How well do first-principles methods describe C3H5F5O2S (P21/c)?

Volume
- calculated, r2SCAN+rVV10: 9.39 Å³/atom
- expt.: 10.64 Å³/atom (290 K, diffraction)